Calculated properties

| Crystal | Space group | Case | Functional | Remark | Highest zone-center phonon frequency [cm⁻¹] | experiment |
|---|---|---|---|---|---|---|
| PdAgO2 | Pmmm | - | PBEsol | without LO-TO splitting | 544 | - |
| SrZnSi | P63/mmc | on the lattice of BaZnSi | r²SCAN | without LO-TO splitting | 243 | - |
| Al$_2$S$_3$ (aluminum sulfide) | Imm2, No. 44 | - | PET-OMAD-S (machine-learned potential) | without LO-TO splitting | 493 | - |
| Cu2O | Fm-3m | - | rigid-ion Morse (force field) | without LO-TO splitting | 617 | Cu2O (cuprite, Pn-3m): highest zone-centre phonon = 605 cm⁻¹ (single crystal, infrared reflectance with Kramers-Kronig transformation) |
| 3C-SiC | F$\bar{4}$3m, No. 216 | +0.5% equibiaxial strain in (110) | PBEsol | without LO-TO splitting | 782 | unstrained SiC (3C (zinc blende), F-43m): highest zone-centre phonon = 797.5 cm⁻¹ (292 K, FTIR reflectance) |
| delafossite LaCuO$_2$ | R$\bar{3}$m, No. 166 | uniaxial strain ∥ [11$\bar{2}$0]: +3% | WC | without LO-TO splitting | 641 | unstrained LaCuO2 (3-layer polytype, R-3m): highest zone-centre phonon = 652 cm⁻¹ (powder, Raman) |
| InGaAlP$_3$ (indium gallium aluminum phosphide) | P3m1, No. 156 | - | MACE-MPA-0 (machine-learned potential) | without LO-TO splitting | 425 | - |
| YZrPt$_4$Al$_2$ intermetallic | P$\bar{6}$m2, No. 187 | - | PET-OMat-S (machine-learned potential) | without LO-TO splitting | 305 | - |
| BiMoN3 | Cmcm | - | HSE06 | without LO-TO splitting | 935 | - |
| ZrNH | F-43m | - | PBEsol | without LO-TO splitting | 1140 | - |
| L12 Pt$_3$Ag | - | uniaxial strain ∥ [110]: +1% | PET-OMat-S (machine-learned potential) | without LO-TO splitting | 186 | - |
| Ra$_2$CdSeO$_6$ | Fm$\bar{3}$m, No. 225 | in the Ra$_2$ZnSeO$_6$ lattice | PET-MAD-S 1.6 (machine-learned potential) | without LO-TO splitting | 681 | - |
| HfZrCN | P4/mmm, No. 123 | - | LDA | without LO-TO splitting | 562 | - |
| MgAuPd$_2$ intermetallic | P4/mmm, No. 123 | - | r²SCAN | without LO-TO splitting | 235 | - |
| Zr$_4$AsN$_2$S | P$\bar{6}$m2, No. 187 | - | MACE-MPA-0 (machine-learned potential) | without LO-TO splitting | 430 | - |
| Cd$_2$GeO$_4$ | C2/m, No. 12 | in the Cd$_2$SnO$_4$ lattice | HSE06 | without LO-TO splitting | 661 | - |
| Li$_2$SnO$_3$ (lithium tin oxide) | Cmmm, No. 65 | uniaxial strain ∥ [100]: +2.4% | HSE06 | without LO-TO splitting | 646 | - |
| Gd$_3$RhZn$_2$ intermetallic | P4/mmm, No. 123 | - | r²SCAN | without LO-TO splitting | 136 | - |
| In$_3$Al$_3$NP$_5$ | P3m1, No. 156 | at p = 1.5 GPa | PBEsol | without LO-TO splitting | 520 | - |
| FeVF6 | Fm-3m | on the lattice of FeNbF6 | PBEsol | doubtful: the cells may be in different spin or electronic states, so their differences needn't come from the stated change; without LO-TO splitting | 414 | - |
| La$_2$Mn$_2$O$_3$S$_2$ | I4/mmm, No. 139 | - | PBEsol | not the ground state; without LO-TO splitting | 542 | - |
| HgNO$_2$ | P2$_1$/c, No. 14 | at p = 6 GPa | PET-MAD-S 1.6+D3(BJ) (machine-learned potential) | without LO-TO splitting | 1437 | - |
| CuGe$_2$Bi$_3$ | Imm2, No. 44 | - | r²SCAN | without LO-TO splitting | 198 | - |
| stannite Cu$_2$ZnSiTe$_4$ | I$\bar{4}$2m, No. 121 | - | optB88-vdW | without LO-TO splitting | 324 | - |